According to r²SCAN+D3(BJ), PoCl (C2/m) (+2.25% biaxial strain in the (001) plane) (remark: without LO-TO splitting) has a highest Γ-point phonon frequency of 250 cm^-1.
According to DFT (r2SCAN), La2AsTe (R-3m) (remark: without LO-TO splitting) has a highest Γ-point phonon frequency of 169 cm^-1.
At the DFT (PBEsol) level, In6Al2N5As3 (Cm) (remark: without LO-TO splitting) shows a highest Γ-point phonon frequency of 654 cm^-1.
According to hybrid DFT (HSE06), VInO2 (R-3m) (remark: doubtful: the cells may be in different spin or electronic states, so their differences needn't come from the stated change; without LO-TO splitting) has a highest Γ-point phonon frequency of 618 cm^-1.
According to DFT (r2SCAN), In3Al2P4Sb (Imm2) (remark: without LO-TO splitting) has a highest Γ-point phonon frequency of 410 cm^-1.
Experimentally, unstrained Ge3N4 (Fd-3m) has a highest zone-centre phonon of 854 cm⁻¹ (polycrystal, Raman). According to DFT (LDA), spinel germanium nitride (uniaxial strain ε = +2% along [001]) (remark: without LO-TO splitting) has a highest Γ-point phonon frequency of 850 cm^-1.
According to DFT (PBEsol), Hf3NbN4 (Pmm2) (remark: without LO-TO splitting) has a highest Γ-point phonon frequency of 583 cm^-1.
At the DFT (PBEsol) level, corundum-type V2O3 (R-3c) (-3.6% biaxial strain in the (10-10) plane, other dimensions held) (remark: doubtful; without LO-TO splitting) shows a highest Γ-point phonon frequency of 724 cm^-1.
At the DFT (PBEsol) level, NaBaAgGeSe4 (I-4) (at the lattice parameters of NaBaAgSnSe4) (remark: without LO-TO splitting) shows a highest Γ-point phonon frequency of 258 cm^-1.
At the hybrid DFT (HSE06) level, ZnCd5S4Te2 (P1) (remark: without LO-TO splitting) shows a highest Γ-point phonon frequency of 285 cm^-1.
At the vdW-DF3-opt1 level, AlNbO4 (F-43m) (remark: without LO-TO splitting) shows a highest Γ-point phonon frequency of 1027 cm^-1.
At the DFT (r2SCAN) level, Ca2CdNSb (P4/mmm) (remark: without LO-TO splitting) shows a highest Γ-point phonon frequency of 467 cm^-1.
According to DFT (PBEsol), B5N4P (I-4) (remark: without LO-TO splitting) has a highest Γ-point phonon frequency of 1053 cm^-1.
At the PET-OMat-S (machine-learned potential) level, Ta2NbGeSi5 (C2) (remark: without LO-TO splitting) shows a highest Γ-point phonon frequency of 390 cm^-1.
According to r²SCAN+D3(BJ), W2S3Te (P3m1) (uniaxial strain ε = +2% along [11-20]) (remark: without LO-TO splitting) has a highest Γ-point phonon frequency of 423 cm^-1.
According to MACE-MPA-0 (machine-learned potential), MoSi2-type Cr2Al ((110) plane strained biaxially by +1.6%) (remark: without LO-TO splitting) has a highest Γ-point phonon frequency of 320 cm^-1.